Simulation summary

h-BN (P63/mmc), -4.5% biaxial strain in the (0001) plane
functional: GW (G₀W₀@PBE)
calculated E_gap: 5.60 eV
experimental value: unstrained BN (hexagonal, P63/mmc): band gap = 6.0 eV (direct)

PtInAl2 (P-3m1)
functional: PBE
calculated E_gap: 0.00 eV

orthorhombic BaCO3 (Pnma)
functional: PW91
calculated E_gap: 4.48 eV

In4SeS3 (P1), under biaxial strain of +1.5% in the (001) plane
functional: PBE+D3(BJ)
calculated E_gap: 0.96 eV

BaHgO2 (R-3m), +0.8% [1-100] uniaxial strain
functional: LDA
calculated E_gap: 2.22 eV

In3GaS4, sheet
functional: r²SCAN+D3(BJ)
calculated E_gap: 2.08 eV

In3GaP4 (P-43m), +2.4% biaxial strain in the (111) plane
functional: HSE06@PBE
calculated E_gap: 0.91 eV
experimental value: In0.75Ga0.25P (P63mc): band gap = 1.6 eV (nanostructure, 10 K, photoluminescence assigned to band-to-band emission)

calcite-type InBO3 (R-3c)
functional: GW (G₀W₀@PBE)
calculated E_gap: 4.49 eV
experimental value: band gap = 5.3 eV (calcite type, powder)

Cd4HgZnS6 (Cm)
functional: HSE06@PBE
calculated E_gap: 1.67 eV

Mg6CdZnO8 (P4/mmm)
functional: GLLB-SC
calculated E_gap: 3.07 eV

SrAl2ZrO6 (P4/mmm)
functional: HSE06@PBE
calculated E_gap: 3.61 eV

NbPCl (P3m1)
functional: optB88-vdW
calculated E_gap: 0.00 eV

alpha-PtO2 (P63mc), -3% [1-100] uniaxial strain
functional: GW (G₀W₀@PBEsol)
calculated E_gap: 2.57 eV
experimental value: PtO2 (P-3m1): band gap = 1.3 eV (film, optical)

ZrHfSi2O8 (Imm2)
functional: r2SCAN
calculated E_gap: 3.64 eV

Sc2HfO5 (Cmc21), -2.4% uniaxial strain along [100]
functional: WC
calculated E_gap: 4.73 eV

HfTi3O8 (C2/m), [100]–[010] shear strain: +2.25%
functional: B3LYP
calculated E_gap: 3.70 eV

SnPtS4, isolated sheet
functional: PBEsol
calculated E_gap: 1.19 eV

NbMoS4 (Cm), on the lattice of NbMoSe4
functional: r²SCAN+rVV10
calculated E_gap: 0.00 eV

LaScS3 (P3m1)
functional: PBE
calculated E_gap: 1.74 eV

AlB3N4 (Pmm2), at 6 GPa
functional: rev-vdW-DF2
calculated E_gap: 2.43 eV

GeSn2N4 (P21/m)
functional: HSE06
calculated E_gap: 1.65 eV

cotunnite-type SrH2, under biaxial strain of -2.4% in the (001) plane
functional: HSE06@PBE
calculated E_gap: 4.15 eV

NbTiSe3Te (P3m1)
functional: LDA (VWN)
calculated E_gap: 0.00 eV

AlSiGeTaO8 (I-4m2), under biaxial strain of +0.5% in the (001) plane
functional: r2SCAN
calculated E_gap: 4.25 eV

RuRhGa2 (Fm-3m), on the lattice of RuCoGa2
functional: PBEsol
calculated E_gap: 0.00 eV

3C-SiC (F-43m)
functional: HSE06@PBE
calculated E_gap: 2.29 eV
experimental value: band gap = 2.4 eV (cubic 3C zincblende)

Ga4PAs3 (R3m)
functional: HSE06
calculated E_gap: 1.64 eV
experimental value: Ga4PAs3 (alloy, F-43m): band gap = 1.72 eV (film, photoluminescence)

β-GaS (P63/mmc)
functional: LDA
calculated E_gap: 1.44 eV
experimental value: band gap = 2.5 eV

PbSrSn2O6 (I-42m)
functional: HSE06@PBE
calculated E_gap: 2.42 eV

K2Ag2SeTe (P4mm), under biaxial strain of +1% in the (001) plane
functional: PBEsol
calculated E_gap: 0.54 eV

Mg3ZnO4 (Pm-3m)
functional: HSEsol
calculated E_gap: 4.06 eV

CaTiO3 (I4/mcm), fixed SrTiO3 cell
functional: WC
calculated E_gap: 2.10 eV
experimental value: unstrained CaTiO3 (perovskite, Pnma): band gap = 3.56 eV